Calculated properties

La2ScAlO6 (R-3, #148) by optB88-vdW -> volume 12.3 Å3/atom
ordered Al0.5Ga0.5As (Cm, #8) by MACE-MPA-0 (machine-learned potential) -> volume 23.5 Å3/atom
BAl3N4 (Cm) by DFT (PBE) -> volume 9.4 Å3/atom
double perovskite barium magnesium tungstate (Fm-3m, #225) by r2SCAN meta-GGA -> volume 13.4 Å3/atom; vs experiment: volume = 13.35 Å³/atom (diffraction)